DFT results

RPBE run on rutile VO2 (P42/mnm), (100) surface, 9.1 Å film (remark: doubtful: it includes the strain energy of another functional's geometry) finished: γ_surf = 0.28 J/m²
PBEsol run on Al2PAs (R3m), Sn substituting for As, under +1.2% of biaxial strain in the (0001) plane ({111} on the underlying cubic axes), 1 in 7 finished: a-axis lattice constant = 3.989 Å, lattice constant c = 19.51 Å, mean dopant-site bond length (CN = 4) = 2.601 Å, per-atom volume change ΔV/V_0 = 1.549 %
PBEsol+D3(BJ) run on AlInHgO₄(112̄0) (R3m, No. 160), 6.7 Å film finished: conduction band minimum below the vacuum level = 4.94 eV
revPBE run on bcc Fe, substitutional Mn impurity (Mn_{Fe}), 12.5% Mn finished: N(E) within ~0.4 eV of E_F = 1.040 states/eV per atom, electron spin polarization in an energy window around E_F = 43.57 %, total spin magnetic moment of the cell = 15.71 μ_B, largest local magnetic moment (spin contribution) = 2.143 μ_B
HSE06@PBE run on InGaN2 (P3m1) finished: calculated largest spacing between adjacent energy levels near the Fermi level = 1.355 eV, calculated energy separation between the highest filled and lowest empty states = 1.355 eV [measured: In0.5Ga0.5N (alloy, wurtzite, P63mc): band gap = 1.75 eV (film, 295 K, optical absorption)]
PBE run on ReWO₆ (P4/mmm, No. 123), neutral Cu in an interstitial position (Cuᵢ), 32-atom cell, from the pure elements finished: defect formation energy = 1.28 eV
PBE run on MoNb (Cmmm, No. 65), neutral vacancy on the Mo sublattice (V_{Mo}), 32-atom cell finished: N(E) within ~0.4 eV of E_F = 0.818 states/eV per atom
PBE+D3(BJ) run on MoZrS₄ (Pmmn, No. 59) finished: N(E) within ~0.4 eV of E_F = 0.564 states/eV per atom
HSE06@PBE run on stishovite (SiO₂), (110)-oriented surface, 8.9 Å film finished: valence band maximum below the vacuum level = 9.10 eV [measured: SiO2 (amorphous): ionisation energy = 9.4 eV]
PBE run on SnMgAs₂ (R3m, No. 160), neutral vacancy on the Mg sublattice (V_{Mg}), 28-atom cell finished: average outward displacement of the defect's nearest neighbors = -0.384 Å, maximum host-atom displacement = 0.470 Å
MACE-MPA-0+D3(BJ) (machine-learned potential) run on NaAgGa2Br8 (Amm2) finished: V/N = 33.9 Å³/atom
PET-OMat-S (machine-learned potential) run on SiC₃ (P4̄m2, No. 115) finished: V/N = 8.1 Å³/atom
r²SCAN run on SnGeS₃ (P2₁/c, No. 14), two-dimensional crystal, 2 layers finished: valence band maximum below the vacuum level = 5.71 eV
HSE06@PBE run on ferroelectric orthorhombic ZrO₂(100), 7.9 Å film finished: calculated bandgap = 5.50 eV [measured: bulk ZrO2 (phase not stated): band gap = 5.8 eV (indirect)]
LDA run on HfSnO₄ (Cmmm, No. 65), neutral vacancy on the O sublattice (V_{O}) (next to 2 Hf and 1 Sn), 24-atom cell, from the pure elements (remark: doubtful: it includes the strain energy of another functional's geometry) finished: defect formation energy = 5.15 eV
r²SCAN run on ZrHfAl₄C₅ (R3m, No. 160), neutral vacancy on the Al sublattice (V_{Al}) (site 4 of 4), 33-atom cell (remark: doubtful) finished: N(E) within ~0.4 eV of E_F = 0.278 states/eV per atom
HSEsol run on GeSb2Te4 (R3m), sheet, 1 layer (remark: doubtful) finished: conduction band minimum below the vacuum level = 5.11 eV
SevenNet-0 (machine-learned potential) run on PbFe₃Hf₃Ge₂ (P6̄2m, No. 189) finished: bulk modulus K = 103 GPa
PET-OMat-S (machine-learned potential) run on AgCrSe2 (R3m), (11-20) surface, 7.5 Å film finished: γ_surf = 0.41 J/m²
r²SCAN run on Sn₄Cu₃O₁₂ (Im3̄, No. 204), Ge on the Sn site (Ge_{Sn}), 25% Ge finished: a-axis lattice constant = 7.489 Å, mean dopant-site bond length (CN = 6) = 1.922 Å, per-atom volume change ΔV/V_0 = -4.355 %
LDA run on SnSi₇Ge₃C₅ (Cm, No. 8) finished: average distance from Ge to its 4 nearest neighbors = 2.317 Å, average distance from C to its 4 nearest neighbors = 1.989 Å
PBE0@PBE run on N-phase NbNaO₃(112̄0), 5.5 Å film finished: calculated direct band gap = 5.977 eV [measured: bulk NbNaO3 (Pbcm): smallest direct gap = 4.45 eV (295 K, spectroscopic ellipsometry)]
PBE run on InP finished: V/N = 26.5 Å³/atom [measured: volume = 25.41 Å³/atom (diffraction)]
r²SCAN+rVV10 run on InTlSe₂ (I4/mcm, No. 140) finished: calculated bandgap = 0.67 eV [measured: band gap = 1.2 eV (indirect)]